{"compound": "Sr2LaTaO6", "space_group": "R-3", "method": "SevenNet-l3i5 (machine-learned potential)", "C44 [GPa]": 39.27, "Poisson's ratio (Voigt–Reuss–Hill average)": 0.323, "longitudinal sound velocity v_l (polycrystalline) [km/s]": 5.307, "transverse sound velocity v_t of the polycrystalline aggregate [km/s]": 2.714, "Θ_D (elastic) [K]": 362.3}
{"compound": "HfW3C2", "space_group": "P6_3/mmc", "system": "+1% biaxial strain parallel to (0001)", "method": "LAK", "D(E) averaged from about 0.4 eV below to about 0.4 eV above E_F [states/eV per atom]": 0.677}
{"compound": "TaW2", "space_group": "I4/mmm", "method": "AM05", "D(E) averaged from about 0.2 eV below to about 0.2 eV above E_F [states/eV per atom]": 0.414, "⟨v_F⟩ [10⁵ m/s]": 7.548}
{"compound": "ScPb2TaO6", "space_group": "Pmm2", "system": "+0.5% biaxial strain parallel to (001)", "method": "HSE", "calculated smallest direct gap [eV]": 3.836}
{"compound": "GeTiCSn", "space_group": "P3m1", "method": "PET-OMat-S (machine-learned potential)", "formation energy from the elements [eV atom⁻¹]": 0.44}
{"compound": "2H-WSe2", "space_group": "P6_3/mmc", "system": "ε_[0001] = -3.6%, uniaxial", "method": "PBE+D3(BJ)", "static ε_r": 14.2, "observed": "unstrained WSe2 (P63/mmc): static permittivity 16 (in the basal plane)"}
{"compound": "fergusonite YNbO4", "space_group": "C2/c", "system": "ε_[100] = -0.8%, uniaxial", "method": "GGA-PBEsol", "unit cell dimension a [Å]": 6.940, "unit-cell parameter b [Å]": 10.92, "lattice constant c [Å]": 5.046, "D_calc [g/cm3]": 5.644, "mean nearest-neighbor separation [Å]": 1.952, "smallest first-neighbour distance of oxygen [Å]": 1.854, "observed": "YNbO4 (C2/c): a = 7.645, b = 10.999, c = 5.317 Å (structure refinement by Weitzel & Schröcke, on the paper's own axes); unstrained YNbO4 (C2/c): density 5.52 g/cm³"}
{"compound": "galena (PbS)", "space_group": "Fm-3m", "method": "GGA-PBE", "volume [Å^3/atom]": 27.1, "observed": "volume 26.06 Å³/atom (250 K, diffraction)"}
{"compound": "Al5InP4As2", "space_group": "Cm", "method": "GGA-PBEsol", "formation energy from the elements [eV atom⁻¹]": -0.45}
{"compound": "Si2N2O", "space_group": "Cmc21", "system": "+3% uniaxial strain along [010]", "method": "SevenNet-0 (machine-learned potential)", "elastic strain energy [meV/atom]": 7.365, "uniaxial stress σ (positive in tension) [GPa]": 6.473}
{"compound": "B2 YZn", "method": "GGA-PBEsol", "volume [Å^3/atom]": 21.8, "observed": "volume 22.56 Å³/atom (diffraction)"}
{"compound": "KScTi2O6", "space_group": "Pmm2", "method": "GGA-PBEsol", "remark": "doubtful", "average electron effective mass [m0]": 1.35}
{"compound": "PbSi2CGe2", "space_group": "Imm2", "method": "GGA-PBEsol", "D_calc [g/cm3]": 5.536, "mean nearest-neighbor separation [Å]": 2.222, "unit cell dimension a [Å]": 3.084, "unit-cell parameter b [Å]": 3.736, "lattice constant c [Å]": 21.90, "average Pb-site bond length (2 nearest neighbors) [Å]": 2.430}
{"compound": "Hf4CrN5", "space_group": "I4/m", "system": "-1% biaxial strain parallel to (001)", "method": "GGA-PBEsol", "magnetization M [μB/atom]": 0.18}
{"compound": "AgPd2Sn", "space_group": "F-43m", "method": "GGA-PBE", "volume [Å^3/atom]": 17.3}
{"compound": "Ba2ZnMoO6", "space_group": "Fm-3m", "method": "r²SCAN", "volume [Å^3/atom]": 13.3}